CsCl-type SiCo, (110) surface, 5.9 Å thick
functional: r²SCAN
magnetic moment: 0.34 μB per atom

Hf2Sn2SeS7 (P1)
functional: GGA-PBE
formation energy: -0.81 eV per atom

Ta4AlC3 (P63/mmc)
functional: r²SCAN
lattice constant a: 3.125 Å
lattice constant c: 24.15 Å
measured: a = 3.09, c = 23.7 Å (β)

ZrTi2N3 (#71)
functional: GGA-PBE
lattice constant a: 3.092 Å
lattice constant b: 4.397 Å
lattice constant c: 9.287 Å
density: 6.023 g/cm³
mean distance to the nearest neighbour: 2.143 Å
shortest distance between two atoms: 2.115 Å

Na4SiGeS4O2 (#8)
functional: GGA-PBEsol
remark: doubtful: it includes the strain energy of another functional's geometry
formation energy: -1.35 eV per atom

alumotantite (aluminum tantalate)
functional: PBE0@PBE
theoretical band gap: 5.98 eV

Y2InGa9N12 (#1)
functional: GGA-PBE
volume: 13.1 Å³ per atom

Mg3Zn3Te5Se (#157)
functional: GGA-PBEsol
remark: doubtful
static dielectric constant: 9.8

Ta2W2CN3 (#156)
functional: MACE-MPA-0 (machine-learned potential)
lowest optical phonon at the zone centre (negative if imaginary): 66.73 cm⁻¹

α-quartz SiO2 (P3221), (0001) surface, 9.1 Å film
functional: HSE06@PBE
electron affinity: 4.01 eV
measured: SiO2 (phase not stated): electron affinity = 0.9 eV

GeSb2STe3 (#160), freestanding sheet, 1L
functional: HSE
theoretical band gap: 0.37 eV

Lu2Pt2BiSb (R3m), (11-20) surface, 6.9 Å film
functional: GGA-PBEsol
theoretical band gap: 0.00 eV

Sc5AlN6 (#10), neutral vacancy on the scandium sublattice (VSc) (site 2 of 3), 24-atom supercell, referenced to the pure elements
functional: MACE-MPA-0 (machine-learned potential)
formation energy: 8.61 eV

CoAg2Cu (#99), (110) surface, 5.8 Å thick
functional: GGA-PBEsol
mean distance to the nearest neighbour: 2.506 Å
distance between the film's outermost nuclei: 4.213 Å
shortest distance between two atoms: 2.350 Å

2H-aluminum nitride
functional: GGA-PBE
volume: 10.7 Å³ per atom
measured: volume = 10.43 Å³/atom (diffraction)

Ga2SeS (#156), substitutional chlorine on the selenium site (ClSe) (site 4 of 4), site fraction 1/12
functional: PBE+D3(BJ)
remark: doubtful
theoretical widest gap near the Fermi level: 0.970 eV